Computed values

BEEF-vdW predicts that La6PAs5 [C2/m] (+1.5% shear strain between [001] and [010]) has a density of states within about 0.4 eV of the Fermi energy of 0.136 states/eV per atom, a strain energy of 0.849 meV/atom and a τ of 0.608 GPa.

AM05 predicts that CoPt3 [Pm-3m] (spins tetrahedral) has a density of states within about 0.4 eV of the Fermi energy of 1.550 states/eV per atom, a highest spin moment of any atom of 1.880 Bohr magnetons and a relative energy vs. the run started with all spins parallel of 72.60 meV per Co atom. In experiments on CoPt3 (Pm-3m), the ordered moment is 1.64 μB (for Co, polarized neutron diffraction).

HSE06 hybrid DFT gives ordered Ge0.375Si0.625C [P3m1] a density of states within about 0.4 eV of the Fermi energy of 0.165 states/eV per atom.

WC gives FeAg3F7 [Cmmm] (shear strain of +3.6% between the [100] and [001] directions) a density of states within about 0.4 eV of the Fermi energy of 0.521 states/eV per atom, a spin polarization near E_F of 36.00 % and a highest spin moment of any atom of 3.972 Bohr magnetons.